First-principles data

Crystal & Space group & Case & Functional & Lattice constant a [Å] & Lattice constant b [Å] & Lattice constant c [Å] & Density [g/cm³] & Mean distance to the nearest neighbour [Å] & Shortest distance from Ta to its first shell of neighbours [Å] & experiment \\
\hline
NdTaO4 & P2/c & +1% biaxial strain in the (010) plane & PBEsol & 5.260 & 5.522 & 5.437 & 8.247 & 2.004 & 1.887 & NdTaO4 (P2/c): a = 5.244, b = 5.597, c = 5.428 Å (X-ray diffraction, on the paper's own axes) \\